DFT results

Q: What does MACE-MPA-0 (machine-learned potential) give for ZnCdPb$_2$Se$_4$ in Pmmm, #47?
A: The average volume per atom is 25.9 Å3/atom.

Task: estimate the HSE06 result for BiBa$_2$O$_3$F in P4/nmm, #129.
Answer: heat of formation -2.38 eV per atom

Q: What does HSE06 give for Au$_2$Fe$_3$ in P4/mmm, #123 (on the lattice of Fe3Ni2) (remark: doubtful: it relaxed to a cell whose proportions differ from the given one's by over 8%)?
A: The calculated E$_{gap}$ is 0.00 eV.

Q: What does LDA give for C$_4$F$_6$ in R-3m, #166 (at 1.5 GPa) (remark: doubtful)?
A: The electron effective mass is 3.49 m_0.

Task: estimate the PBEsol result for Ca2SbH in P4/nmm (remark: without LO-TO splitting).
Answer: ω$_{max}$(Γ) 971 1/cm

Q: What does PBEsol give for lanthanum lutetium oxide in P3m1, #156 (-1.5% uniaxial strain along [11-20])?
A: The calculated direct band gap is 4.315 eV.
Measurements on LaLuO3 (Pnma) find an optical gap of 5.6 eV (at an unstated temperature, on a single crystal).

Task: estimate the evGW@r2SCAN result for InKP$_2$S$_7$ in C2, #5 (at 1 GPa).
Answer: calculated E$_{gap}$ 4.05 eV

Q: What does PBEsol+DMFT give for Sn$_3$Pd$_2$Au$_6$Sb in Pmm2, #25?
A: The calculated E$_{gap}$ is 0.00 eV.

Q: What does PET-MAD-S 1.6 (machine-learned potential) give for Al$_4$GaN$_2$As$_3$ in I-4m2, #119 (on the lattice of InAl4N2As3)?
A: The stiffness matrix element C44 is 71.88 GPa, the Voigt-Reuss-Hill Poisson ratio ν$_{VRH}$ is 0.207, the v$_L$ (polycrystal) is 6.192 km/s, the shear sound speed (polycrystalline) is 3.764 km/s and the Debye temperature from elastic wave velocities is 474.3 K.

Q: What does rev-vdW-DF2 give for Zr$_2$Hf$_2$Se$_7$Te in Pm, #6 (-1.5% uniaxial strain along [100])?
A: The average volume per atom is 25.4 Å3/atom.

Task: estimate the PET-OMat-S (machine-learned potential) result for NbW3S4Te4 in Pm (remark: doubtful: it includes the strain energy of another functional's geometry).
Answer: heat of formation -0.49 eV per atom

Q: What does MACE-MPA-0 (machine-learned potential) give for KMg4Sb3 in R-3m?
A: The heat of formation is -0.45 eV per atom.